Simulation summary

Q: What does PBEsol give for the (001) surface of rock-salt HfN (Fm-3m) (18.2 Å film) (remark: doubtful: it includes the strain energy of another functional's geometry)?
A: The surface energy σ is 1.8 J/m².

Q: What does AM05 give for the (110) surface of Li3Ag (Fm-3m) (11.3 Å film) (remark: doubtful)?
A: The density of electronic states g(E) within roughly 0.2 eV on either side of the Fermi level is 0.418 states/eV per atom.

Q: What does PBE give for the tetragonal ScPO$_4$(100) surface (I$\bar{4}$) (5.7-Å-thick slab)?
A: The EA is 3.0 eV.

Q: What does PBE+D3(BJ) give for an atomically thin sheet of monoclinic BiSbTe$_3$ (P2/m) (layer count 2)?
A: The ionization potential is 4.8 eV.

Task: estimate the PBEsol result for In2Sc2Cd2O7N (Cm) (close pair).
Answer: calculated largest E$_g$ near the Fermi energy 0.914 eV and calculated energy gap between occupied and unoccupied states 0.000 eV

Task: estimate the PBEsol result for Cd substituting for Al (site 1 of 2) in InGaAl2P4 (R3m) (1 in 8).
Answer: substitutional energy 1.8 eV

Task: estimate the PBE+D4 result for an atomically thin sheet of In$_6$TeSe$_3$S$_2$ (remark: doubtful).
Answer: EA 4.4 eV

Q: What does PBEsol give for the rhombohedral TiNiSi$_4$(11$\bar{2}$0) surface (R$\bar{3}$m) (3.6-Å-thick slab)?
A: The average distance from each atom to its closest neighbor is 2.299 angstrom, the slab thickness between the outermost nuclei is 2.110 angstrom and the shortest interatomic distance is 2.235 angstrom.

Q: What does PBEsol give for the trigonal TiMoN$_2$(10$\bar{1}$0) surface (P$\bar{3}$m1) (9.8-Å-thick slab)?
A: The average distance from each atom to its closest neighbor is 2.077 angstrom, the slab thickness between the outermost nuclei is 8.603 angstrom and the shortest interatomic distance is 1.973 angstrom.

Q: What does PBEsol give for the point defect V$_{N}^{×}$ (site 3 of 8) in monoclinic Ge$_3$Si$_3$N$_8$ (Pm) (28 atoms per supercell, pure elements as reference) (remark: doubtful)?
A: The E$_{form}$ is 3.3 eV.

Task: estimate the PBEsol result for orthorhombic RbBC$_7$ (Amm2).
Answer: cell volume per atom 14 Å^3/atom

Q: What does LDA give for an atomically thin sheet of monoclinic SnPtS$_2$Se$_2$ (Pm) (1 layer thick) (remark: doubtful)?
A: The ionization potential is 5.5 eV.

Q: What does PET-OMat-S (machine-learned potential) give for a neutral Li interstitial in SrMgSe2 (R-3m) (under -1.5% of biaxial strain in the (0001) plane ({111} on the underlying cubic axes), 28-atom cell, from the pure elements)?
A: The E$_{form}$ is 0.3 eV.

Q: What does LDA give for rhombohedral Zr$_2$Ti$_3$N$_5$ (R$\bar{3}$m)?
A: The density of electronic states g(E) within roughly 0.4 eV on either side of the Fermi level is 0.387 states/eV per atom.

Task: estimate the PBE result for the point defect Sn$_{Mg}^{×}$ in a sheet of Mg$_2$SnBr$_6$ (27 atoms per supercell, pure elements as reference).
Answer: E$_{form}$ 2.3 eV

Q: What does SevenNet-l3i5 (machine-learned potential) give for the MgAgAs-type TiPtGe(110) surface (4.2-Å-thick slab)?
A: The surface energy σ is 1.4 J/m².

In the lab, BaCl2 (Fm-3m) shows a volume of 32.95 Å³/atom (diffraction).
Task: estimate the PET-OMAD-S (machine-learned potential) result for fluorite-type BaCl$_2$.
Answer: cell volume per atom 32 Å^3/atom

Q: What does optB88-vdW give for an atomically thin sheet of rhombohedral GeBiSbSe$_4$ (R3m) (1 layer thick) (remark: doubtful)?
A: The ionization potential is 5.2 eV.

Q: What does PBEsol give for the orthorhombic SiGe(001) surface (Pmma) (d$_{slab}$ = 5.5 Å, hydrogen termination)?
A: The EA is 3.4 eV.

Q: What does r²SCAN give for a (100) surface slab of Ga$_2$Al$_3$As$_5$ (parent-cubic {110} orientation, thickness of about 8 Å, with replacement of the outermost arsenic by antimony)?
A: The ionization potential is 4.8 eV.

Task: estimate the HSE06@PBE result for monoclinic CdBe$_4$S$_3$Se$_2$ (Cm).
Answer: calculated largest E$_g$ near the Fermi energy 3.067 eV and calculated energy gap between occupied and unoccupied states 3.067 eV

Q: What does PBEsol+D3 give for orthorhombic AgGaSeS (I2$_1$2$_1$2$_1$)?
A: The formation energy is -0.5 eV/atom.

Q: What does PBE give for the orthorhombic PtNi$_5$(110) surface (Pmmm) (8.4-Å-thick slab)?
A: The average distance from each atom to its closest neighbor is 2.481 angstrom, the slab thickness between the outermost nuclei is 6.462 angstrom and the shortest interatomic distance is 2.456 angstrom.

Task: estimate the PBE result for an atomically thin sheet of SiGe$_5$As$_3$P$_3$.
Answer: EA 3.9 eV